First-principles data

hybrid DFT (HSE06) predicts that RaMgPH in P3m1 (-0.5% biaxial strain in the (0001) plane) has a calculated band gap of 2.7 eV.
HSE12s gives tetragonal SrCu2Si2 in #139 a calculated band gap of 0.0 eV.
DFT (r2SCAN) predicts that GaAlAsSb in Pmm2 has a lattice constant a of 4.184 Å, a lattice constant b of 4.189 Å, a lattice constant c of 5.917 Å, a density of 4.698 g/cm³, a mean distance to the nearest neighbour of 2.529 Å and a shortest distance from Sb to its first shell of neighbours of 2.620 Å.
hybrid DFT (HSE06) gives hexagonal ordered Ba2.5Ca0.5SrTa2O9 in #174 (remark: doubtful: it includes the strain energy of another functional's geometry) an energy of mixing from Ba3SrTa2O9 and Ca3SrTa2O9 in the P63/m structure of 31.18 meV/atom.
SevenNet-0 (machine-learned potential) gives CeNiAs in P63/mmc an elastic constant C44 of 33.97 GPa, a Poisson's ratio (Hill average) of 0.381, a longitudinal speed of sound in a polycrystal of 4.222 km/s, a transverse speed of sound in a polycrystal of 1.851 km/s and an elastic Debye temperature of 231.7 K.
hybrid DFT (HSE06) predicts that orthorhombic K2TlCl3 in #71 (+1.5% biaxial strain in the (100) plane) has a calculated band gap of 4.9 eV.
hybrid DFT (HSE06) gives CaF2 in Fm-3m (started as Immm) a calculated smallest direct gap of 9.609 eV. In the lab, it shows a smallest direct gap of 12.1 eV (far-UV reflectance).
HISS predicts that D019 Fe3Ga in P63/mmc (+1.6% uniaxial strain along [0001]) has a magnetic moment of 2.2 μB per atom.
HISS predicts that IrPb in Cmcm has a volume of 20 Å³ per atom. Experimentally, IrPb (P63/mmc) has a volume of 19.21 Å³/atom (diffraction).
PET-OMAD-S (machine-learned potential) predicts that tetragonal ZrAuZn2 in #123 has a bulk modulus of 112 GPa.
r2SCAN+SOC gives hexagonal Ta4ZnC2S in #187 a density of states within about 0.2 eV of the Fermi level of 0.429 states/eV per atom.
DFT (r2SCAN) predicts that rhombohedral CaZrN2 in #166 has a highest zone-centre vibration of the computed cell of 615.2 cm⁻¹.
DFT (r2SCAN) predicts that monoclinic Bi2Ti4O11 in #12 (+2% biaxial strain in the (001) plane) has a calculated smallest direct gap of 2.829 eV.
DFT (PBEsol) predicts that YAg2Zn2 in I4/mmm (-2.4% biaxial strain in the (110) plane) (remark: without LO-TO splitting) has a highest zone-center phonon of 260 cm⁻¹.
DFT (r2SCAN) gives rhombohedral ordered Ga0.2In0.8As0.6P0.4 in #160 (at 2 GPa) a change in volume of -2.914 %.
PBEsol+D3(BJ) predicts that cubic ordered Sr3Sn0.5Si0.5O in #225 has a volume of 25 Å³ per atom.